DFT results

[r2SCAN] K₄CdP₂ [R3̄m, no. 166], uniaxial [112̄0] strain of +1.6% (remark: doubtful): static relative permittivity = 8
[r2SCAN+rVV10] TiS₂ (titanium disulfide) [P3̄m1, no. 164], -2.4% biaxial strain parallel to (0001): cell volume per atom = 19 Å³ per atom; vs experimental value: unstrained TiS2 (P-3m1): volume 19.14 Å³/atom (diffraction)
[PBEsol] SnSi3C2Ge2 [Cm]: cell volume per atom = 16 Å³ per atom
[rSCAN] MnAu₂ [I4/mmm, no. 139], +1.6% biaxial strain parallel to (001): magnetization M = 1.4 μB/atom; vs experimental value: unstrained MnAu2 (tetragonal, I4/mmm): saturation moment per atom 1.16 μB (in a saturating field, field-induced ferromagnetic state, extrapolated to infinite field and 0 K, magnetization)
[PBEsol] HfTi₃O₈ [C222, no. 21], under an applied pressure of 4 GPa: cell volume per atom = 12 Å³ per atom
[HSE06+D3(BJ)] Hf3TiS8, sheet, -1% biaxial strain in its plane: theoretical Eg = 1.3 eV
[PET-OMat-S (machine-learned potential)] PbVCSn [P3m1]: second-order elastic constant C44 = 21.44 GPa, Poisson's ratio (Voigt–Reuss–Hill average) = 0.306, polycrystalline longitudinal sound velocity = 3.656 km/s, transverse elastic wave velocity in the polycrystal = 1.933 km/s, Debye temperature from elastic constants = 231.8 K
[PBEsol] YAlO₃ (yttrium orthoaluminate) [R3̄c, no. 167]: E_form = -3.4 eV per atom; vs experimental value: YAlO3 (perovskite, Pnma): formation enthalpy -1813.4 kJ/mol, or -3.7589 eV/atom (298 K)
[PBEsol] OsMnCoSi [F4̄3m, no. 216]: K0 = 272 GPa
[PBEsol] GaAl2Sb3 [I-4m2], +1% uniaxial strain along [001], other dimensions held: mean NN distance = 2.670 Å, shortest bond length from Al to its first coordination sphere = 2.676 Å, longest Al bond length in the first coordination shell = 2.678 Å
[PBEsol] Ge₉Si [Imm2, no. 44]: cell volume per atom = 23 Å³ per atom
[PBEsol] GeSiO₄ [Pmn2₁, no. 31], +2.4% biaxial strain parallel to (001), zero out-of-plane strain: hole effective mass (harmonic mean over directions) = 1.343 m0, strain energy = 19.19 meV/atom, direction-averaged in-plane stress σip (positive for tension) = 14.27 GPa
[mBJ] cuprite cuprous oxide, uniaxial [111] strain of +3%: theoretical Eg = 0.8 eV; vs experimental value: unstrained Cu2O (Pn-3m): band gap 2.1 eV (direct)
[PBE] Ti₄ZnGeC₂ [P6̄m2, no. 187]: cell volume per atom = 14 Å³ per atom
[PBEsol] SrAl2PbO6 [P4/mmm], at 6 GPa: cell volume per atom = 10 Å³ per atom
[PET-OMat-S+D3(BJ) (machine-learned potential)] Ti₃SiO₈ [C2/m, no. 12], -2% biaxial strain parallel to (001): cell volume per atom = 10 Å³ per atom
[MACE-MPA-0 (machine-learned potential)] GaAl3N4 [Pmc21], Pmc21 order with 42% unlike pairs: cell volume per atom = 11 Å³ per atom
[PBEsol] PbSe, sheet (remark: doubtful): ionisation energy = 6.4 eV
[AM05] L10 NiFe [P4/mmm, no. 123], +0.75% biaxial strain parallel to (001): density of states within about 0.2 eV of the Fermi energy = 0.641 states/eV per atom, avg. Fermi velocity vF = 4.526 10⁵ m/s, spin polarisation near the Fermi level = -45.67 %, maximum local spin moment = 2.599 μB; vs experimental value: unstrained NiFe (alloy, Fm-3m): ordered moment 2.6 μB (for Fe, neutron diffuse scattering)
[PBE+D3(BJ)] InTe (indium monotelluride) [P6̄m2, no. 187], +1.5% biaxial strain parallel to (0001), zero out-of-plane strain: mean NN distance = 2.830 Å, shortest bond length from Te to its first coordination sphere = 2.868 Å, longest Te bond length in the first coordination shell = 2.870 Å
[r2SCAN] lithium niobite (LiNbO₂), under an applied pressure of 1.5 GPa: average electron effective mass = 1.65 m0
[PBE] MgZnO₂ [P3m1, no. 156], +2.4% biaxial strain parallel to (0001): strain energy = 8.106 meV/atom, direction-averaged in-plane stress σip (positive for tension) = 4.253 GPa
[PBEsol] NiO₈F₂, two-dimensional (2D) nanosheet: density of states within about 0.2 eV of the Fermi energy = 0.527 states/eV per atom, spin polarisation near the Fermi level = -87.23 %, maximum local spin moment = 1.364 μB
[PET-MAD-S 1.6 (machine-learned potential)] Ta2Nb2AsP3 [Cm]: Voigt–Reuss–Hill shear modulus = 100.9 GPa, Hill Young's modulus EH = 252.4 GPa